Simulation summary

formula & space group & system & experimental value & functional & remark & magnetization M [μ_B/atom] \\
\hline
B$_3$Co$_4$ & C2/c, no. 15 & uniaxial strain ∥ [001]: +1% & - & DFT (r2SCAN) & - & 0.54 \\
PtSiV & F$\bar{4}$3m, no. 216 & - & - & DFT (PBEsol) & - & 0.33 \\
Cd$_3$Mg$_3$Mn$_2$O$_8$ & Pmm2, no. 25 & - & - & DFT (PBE) & not the ground state & 0.62 \\
Cl$_6$MnPb & R3, no. 146 & - & - & DFT (r2SCAN) & - & 0.38 \\
CuO$_2$ & Fd$\bar{3}$m, no. 227 & - & - & DFT (PBEsol) & - & 0.33 \\
Sr2Ni7Cd3O14 & C2/m & - & - & PBE+U & - & 0.00 \\
O$_4$VW & I$\bar{4}$m2, no. 119 & lattice parameters set to TiVO$_4$ values & - & optB88-vdW & - & 0.41 \\
Ag$_4$CoFe$_3$Pt$_4$ & Pmm2, no. 25 & lattice parameters set to Fe$_3$CoPt$_4$Ni$_4$ values & - & DFT (PBEsol) & - & 0.99 \\
S$_2$Se$_2$SnV & P3m1, no. 156 & - & - & DFT-LDA & - & 0.17 \\
Co$_3$Ge$_2$ & P$\bar{6}$m2, no. 187 & uniaxial strain ∥ [0001]: -0.75% & - & DFT-LDA & - & 0.30 \\
CdCu$_4$MnSe$_8$Si$_2$ & Pm, no. 6 & - & - & DFT (PBE) & - & 0.31 \\
MnNi & P4/mmm, no. 123 & uniaxial strain ∥ [001]: -0.75% & - & DFT (PBE) & - & 0.00 \\
V4Pd2AlBi & Cm & on the lattice of Mn4Pd2AlBi & - & DFT (PBEsol) & - & 0.05 \\
Cr$_4$Mn$_7$NiO$_{16}$ & C222, no. 21 & - & - & DFT (r2SCAN) & - & 0.11 \\
Cr$_2$Mn$_2$O$_9$Ta$_2$ & C2/c, no. 15 & - & - & DFT (r2SCAN) & - & 1.20 \\
BiMn & P6$_3$/mmc, no. 194 & -2.25% equibiaxial strain in (11$\bar{2}$0), other strain components zero & BiMn (P63/mmc): net moment 2.05 μB/atom (at 5 K, by magnetometry, on a single crystal) & revTPSS & - & 1.64 \\
MnSnZr & P$\bar{6}$2m, no. 189 & - & - & DFT (PBE) & - & 0.92 \\
Cr$_2$F$_8$LiNa & Immm, no. 71 & ε$_{biax}$ = +2.4% in the (100) plane & - & r²SCAN+rVV10 & - & 0.50 \\
NbO$_4$V & I4$_1$md, no. 109 & uniaxial strain ∥ [001]: -1.5% & - & DFT (PBE) & - & 0.33 \\
CuKN$_2$V & P$\bar{4}$m2, no. 115 & [110] axis strained by +2%, remaining dimensions unchanged & - & DFT (PBE) & - & 0.19 \\
CuNi & P4/mmm, no. 123 & - & - & WC & - & 0.24 \\
CuTi & Pm$\bar{3}$m, no. 221 & lattice parameters set to CuZr values & - & DFT (PBE) & - & 0.48 \\
Fe$_4$SeTe$_3$ & P$\bar{6}$m2, no. 187 & - & - & DFT (PBEsol) & - & 0.78 \\
SrMn2P2O8 & P-3 & - & - & DFT (r2SCAN) & - & 0.00 \\
Ba$_2$Mn$_2$O$_7$Sr$_2$ & P2$_1$/c, no. 14 & - & - & PBE+U & - & 0.00 \\
FeNi$_3$ & I4/mmm, no. 139 & ε$_{biax}$ = -2.4% in the (001) plane & unstrained FeNi3 (Cu3Au type, Pm-3m): saturation moment per atom 1.2 μB (0 K, ordered state) & DFT (PBEsol) & - & 1.11 \\
FeIr$_3$Ni$_3$Pt & P$\bar{4}$m2, no. 115 & - & - & BLYP & - & 0.49 \\
CuAlCr4S8 & F-43m & at 4 GPa & - & DFT (PBEsol) & - & 0.85 \\
AgCo$_2$Ir & P4/mmm, no. 123 & - & - & DFT (PBE) & - & 1.19 \\
alpha′-CoFe & - & - & saturation moment per atom 2.4 μB (nearly complete atomic order) & rSCAN & - & 2.39 \\
ScLuTi2O6 & P-3m1 & +2.4% biaxial strain in the (10-10) plane & - & DFT (PBE) & - & 0.09 \\
CuFeZr2F11 & C2/m & - & - & PBE+U & - & 0.27 \\